GGA-PBEsol gives TiMn2Pt [P4/mmm] (moments aligned ↑↑↓↓) a maximum spin magnetic moment on a single atom of 2.077 μ_B, an E − E(FM start) of 9.865 meV per Mn atom and a density of electronic states g(E) within roughly 0.4 eV on either side of the Fermi level of 1.173 states/eV per atom.
MACE-MPA-0 (machine-learned potential) predicts that Mn3Fe2Ni2 [Imm2] has a formation energy from the elements of 0.02 eV atom⁻¹.
GGA-PBEsol gives ordered MgTiIrIn0.5Al0.5 [P-4m2] a mean atomic volume of 15.6 Å³/atom.
GGA-PBEsol gives Pd3Ni3Ag2AuGa6 [R3] a formation energy from the elements of -0.32 eV atom⁻¹.
BEEF-vdW gives Pt12CoNi2 [I4/m] a density of electronic states g(E) within roughly 0.4 eV on either side of the Fermi level of 1.380 states/eV per atom, a spin polarisation near the Fermi level of -26.27 % and a maximum spin magnetic moment on a single atom of 1.999 μ_B.
r²SCAN predicts that Pt5InGe [P4/mmm] has a density of electronic states g(E) within roughly 0.2 eV on either side of the Fermi level of 0.428 states/eV per atom, a Hill-averaged shear modulus GH of 70.20 GPa, a modulus of elasticity (Hill average) of 189.6 GPa, a C11 of 282.9 GPa, a C12 of 192.7 GPa and a C13 of 165.9 GPa.
SevenNet-0 (machine-learned potential) predicts that Au2CuSn [R3m] has a Hill-averaged shear modulus GH of 4.66 GPa, a modulus of elasticity (Hill average) of 13.75 GPa, a C11 of 108.6 GPa, a C12 of 95.02 GPa, a C13 of 80.07 GPa and a C33 of 90.48 GPa.
MACE-MPA-0 (machine-learned potential) predicts that Co4AgNi [P-6m2] has a Hill-averaged shear modulus GH of 69.21 GPa, a modulus of elasticity (Hill average) of 181.3 GPa, a C11 of 280.7 GPa, a C12 of 134.1 GPa, a C13 of 75.99 GPa and a C33 of 300.4 GPa.
Measurements on unstrained InP (sphalerite, F-43m) find a hole mass of 0.4 m_e. optB86b-vdW predicts that indium monophosphide (+6.75% shear, axes [001] and [110]) (remark: doubtful: the gap is so narrow that the bands may be inverted) has a hole eff. mass (directional harmonic avg.) of 0.135 m₀.
GGA-PBEsol predicts that ordered Sn0.75Ge0.25Te [Fmmm] has a crystal density of 6.585 g/cm³ and a nearest-neighbor distance averaged over all atoms of 3.057 Å.
SCAN gives WRh2Al [P4/mmm] (-2% biaxial strain in the (100) plane) (remark: doubtful: the differences between the cells may be largely numerical noise or rounding) an energy difference ΔE with respect to the unstrained lattice of 23.23 meV per atom.
r²SCAN gives MgFePd6 [P4/mmm] (+2% biaxial strain in the (001) plane) a net magnetic moment μ of 0.57 μB/atom.
HSE06 predicts that USbS [P4/nmm] has a calculated energy band gap of 0.00 eV.
GGA-PBEsol predicts that vacancy-ordered double perovskite cesium hexabromotellurate(IV) (+1.5% strain applied along the [001] axis) (remark: doubtful) has a hole eff. mass (directional harmonic avg.) of 1.436 m₀.
HSE06 predicts that MnV2B4 [Immm] (same cell size and shape as MnFe2B4) has a calculated energy band gap of 0.00 eV.
r²SCAN+D3(BJ) gives C2N4O4Te3 [C2/c] (-1.2% strain applied along the [010] axis) a mean atomic volume of 17.4 Å³/atom.
GGA-PBEsol predicts that Sc3CAs [Cmcm] (remark: without LO-TO splitting) has a highest-frequency Γ mode without LO–TO splitting of 517 1/cm.
mBEEF gives C8H12S4 [P-1] (at 3 GPa) an electron band mass of 1.83 m₀.
r²SCAN+rVV10 gives niobium(IV) sulfide [R-3m] (-1% strain applied along the [11-20] axis) a mean atomic volume of 19.9 Å³/atom.
optB88-vdW gives AgAl2S4 [P-42m] a density of electronic states g(E) within roughly 0.2 eV on either side of the Fermi level of 0.584 states/eV per atom.
PET-OMAD-S (machine-learned potential) gives ScPt5Sn2 [I4/mmm] a B0 of 163 GPa.
AM05 gives Pt2CoAl2 [I4/mmm] (remark: doubtful: it includes the strain energy of another functional's geometry) a formation energy from the elements of -0.52 eV atom⁻¹.
In experiments on C16H30Si2 (P-1) at ambient pressure, the volume is 9.78 Å³/atom (178 K, diffraction). PET-OMAD-S+D3(BJ) (machine-learned potential) predicts that C16H30Si2 [P-1] (at 2 GPa) has a mean atomic volume of 7.5 Å³/atom.
LDA gives thiospinel nickel cobalt sulphide (ε_biax = -3% in the (001) plane) a density of electronic states g(E) within roughly 0.4 eV on either side of the Fermi level of 0.530 states/eV per atom.